formula, space group, system, method, remark, result, experiment
Sc5SbBi4, Immm, -, r2SCAN meta-GGA, -, lattice parameter a 4.229 Å; lattice constant b 5.984 Å; unit cell dimension c 21.18 Å; mass density 7.327 g/cc; average nearest-neighbor distance ⟨dNN⟩ 2.980 Å, -
LiIn2SbTe2, I-4m2, biaxially strained by -0.75% in the (110) plane, r2SCAN meta-GGA, without LO-TO splitting, ω_max(Γ) 323 cm-1, -
rock salt boron nitride, -, -, B1WC, -, calculated Eg^dir 7.271 eV, "BN (hexagonal (layered), P63/mmc): smallest direct gap 6.42 eV (film, 300 K, photocurrent excitation spectroscopy)"
NaNCO, R3m, -, HSE06 hybrid DFT, -, calculated energy band gap 5.9 eV, -
Zr6CN5, P-31m, -, DFT-LDA, -, E_f -1.9 eV per atom, -
FeNi4, Immm, biaxially strained by +3% in the (100) plane, PET-OMat-S (machine-learned potential), -, softest optical mode frequency at q = 0 (negative if unstable) 108.7 cm-1, -
BeZn3Se4, Pm, "(010)-plane biaxial strain: +2.4%, cell clamped out of plane", DFT (PBEsol), -, strain energy 11.62 meV atom⁻¹; avg. in-plane stress (+ = tension) 3.528 GPa, -
BeZn3S2Se2, Cmm2, biaxially strained by +0.5% in the (001) plane, DFT (PBEsol), -, average volume per atom 19 Å³ per atom, -
Cd2HgS2Te, Imm2, -, DFT (PBEsol), -, average volume per atom 28 Å³ per atom, -
orthorhombic tungsten monophosphide, -, biaxially strained by +2% in the (010) plane, PET-OMat-S (machine-learned potential), without LO-TO splitting, ω_max(Γ) 389 cm-1, -
RbICl2 (rubidium dichloroiodate), R-3m, -, DFT (PBEsol), -, Γ-point frequency of the computational cell's topmost phonon branch 263.6 cm-1, -
Na2InGaS4, I-4, -, r2SCAN meta-GGA, -, lattice parameter a 6.400 Å; unit cell dimension c 9.618 Å; mass density 3.024 g/cc; average nearest-neighbor distance ⟨dNN⟩ 2.429 Å, -